Compound & Symmetry & System & measured & Method & Result \\
\hline
LaAsSe & Pnma & - & - & r2SCAN+rVV10 & volume 25.5 Å³ per atom \\
Nb5Te4 (niobium telluride) & I4/m & pH: 7 & - & a Pourbaix diagram (r2SCAN, with tabulated energies of ions and oxides) & driving force to decompose in water at pH 7 and 1.23 V 6.42 eV per atom; share of its atoms other than O and H that dissolve or leave as gas at pH 7 and 1.23 V 44 %; volume of the solids with oxygen that it turns into at pH 7 and 1.23 V, over its own 1.1 \\
NaAg(NO3)2 & R-3 & - & - & HSE06 & calculated band gap 3.81 eV \\
Ta2Te3 (tantalum telluride) & C2/m & - & - & r2SCAN & share of sunlight that a flat surface absorbs 60 %; plasmonic quality −ε1/ε2 at 633 nm 0.00; reflectance at 633 nm 41 %; transmittance of daylight through a film 10 nm thick 36 % \\
defect chalcopyrite CdIn2Te4 & - & - & - & r2SCAN+rVV10 & lowest optical vibration at Γ 46 cm⁻¹; highest vibration at Γ, with the longitudinal shift 185 cm⁻¹ \\
antiperovskite La3InN & Pm-3m & - & volume 26.96 Å³/atom (diffraction) & r2SCAN & volume 27.2 Å³ per atom \\
Mg2GeO4 & Imma & temperature: 300, bands: hse06, carriers: electrons, doping: 19 & - & AMSET (r2SCAN's bands fitted to HSE06's, with spin-orbit coupling) & mobility of electrons at 300 K by AMSET 204 cm²/(V s); mobility of electrons at 300 K by AMSET along the second-best axis 213 cm²/(V s); share of polar phonons in the pure crystal's scattering of electrons at 300 K 97 %; rate at which polar phonons scatter electrons in the pure crystal at 300 K 24.2 per ps; mobility with 10¹⁹ electrons per cm³ at 300 K by AMSET 112 cm²/(V s); conductivity with 10¹⁹ electrons per cm³ at 300 K by AMSET 180 S/cm \\
LiSr2ReO6 (lithium strontium rhenium oxide) & I4/m & - & - & HSE06 & calculated band gap 3.29 eV \\